First-principles data

We ran r²SCAN on CaLa3Mg5 (P-3m1) and found that its atomic volume is 30.4 A^3/atom.
We ran r²SCAN on BaAg₄O₃ (R3̄m) and found that its atomic volume is 16.1 A^3/atom.
We ran r²SCAN on BaB6 (Pm-3m) and found that its atomic volume is 11.1 A^3/atom. Experiment gives it a volume of 11.11 Å³/atom (diffraction).
We ran r²SCAN on U2ReIr3 (P63/mmc) and found that its atomic volume is 17.9 A^3/atom.
We ran r²SCAN on AlTaO4 (C2/m) and found that its atomic volume is 11.8 A^3/atom. In the lab, it shows a volume of 11.73 Å³/atom (diffraction).
We ran r2SCAN+rVV10 on ThCu5Sb3 (P21/m) and found that its atomic volume is 18.9 A^3/atom.
When LuCoC (P21/c) is calculated with PBEsol, the atomic volume is 12.8 A^3/atom.
When La₂MgIn (Pm3̄m) is calculated with r²SCAN, the atomic volume is 31.4 A^3/atom.
We ran r²SCAN on Hf₂VN₄ (P6₃/mmc) and found that its atomic volume is 11.6 A^3/atom.
We ran r2SCAN+rVV10 on ScAs₃S₆ (R3̄m) and found that its atomic volume is 19.4 A^3/atom.
We ran r2SCAN+D4 on As₄Te₆ (I4̄) and found that its atomic volume is 34.5 A^3/atom. Measurements on As4Te6 (C2/m) find a volume of 28.47 Å³/atom (diffraction).
When Ba₃O₂(O₂) (Pnnm) is calculated with r²SCAN, the atomic volume is 19.5 A^3/atom.
We ran r2SCAN+rVV10 on TiSe2S (P21/m) and found that its atomic volume is 20.6 A^3/atom.
When Ce₂Co₃P₂N₂ (Cmcm) is calculated with r2SCAN+rVV10, the atomic volume is 14.7 A^3/atom.
We ran r2SCAN+rVV10 on CdOI₂ (P2₁/c) and found that its atomic volume is 28.6 A^3/atom.
When CuMn2(PO4)3 (P-1) is calculated with HSE06, the atomic volume is 11.7 A^3/atom.
When YNbO₄ (I4₁/amd) is calculated with r²SCAN, the atomic volume is 14.6 A^3/atom. Measurements on YNbO4 (C2/c) find a volume of 12.22 Å³/atom (diffraction).
When CuGa3O5 (P4/nmm) is calculated with r²SCAN, the atomic volume is 11.2 A^3/atom.
We ran r²SCAN on Ga₃Ge₆N₁₁ (Cm) (non-spin-polarized) and found that its atomic volume is 12.0 A^3/atom.
We ran r²SCAN on NbMn₃Os (P2₁) and found that its atomic volume is 16.1 A^3/atom.
We ran r²SCAN on K₂Nb₄O₁₁ (P1̄) and found that its atomic volume is 12.5 A^3/atom.
We ran r2SCAN+D4 on Sb4As2Te3 (P-3m1) and found that its atomic volume is 29.6 A^3/atom.
When CoTa₂S₆ (P1̄) is calculated with r2SCAN+rVV10, the atomic volume is 19.6 A^3/atom.
When K₂TiSe₃ (Cmc2₁) is calculated with r2SCANh, the atomic volume is 30.1 A^3/atom.
When MgFe₃Ni₄Sb₄ (P4̄3m) is calculated with r²SCAN, the atomic volume is 16.9 A^3/atom.
When VAs₂ (C2/m) is calculated with r2SCAN+rVV10, the atomic volume is 15.8 A^3/atom.
We ran r2SCAN+rVV10 on AgGa2As (Pm) and found that its atomic volume is 19.9 A^3/atom.
When In2Ga3N5 (Cmc21) is calculated with r²SCAN, the atomic volume is 12.9 A^3/atom.
We ran r²SCAN on YMo₂N₅ (P1̄) and found that its atomic volume is 11.5 A^3/atom.
When tetragonal Heusler Rh₂FeSb is calculated with r²SCAN, the atomic volume is 14.9 A^3/atom.
When SrIr₅Ge₃ (P6₃/m) is calculated with r²SCAN, the atomic volume is 16.4 A^3/atom.
When Sr₅C₂Te (P2/c) is calculated with r²SCAN, the atomic volume is 39.1 A^3/atom.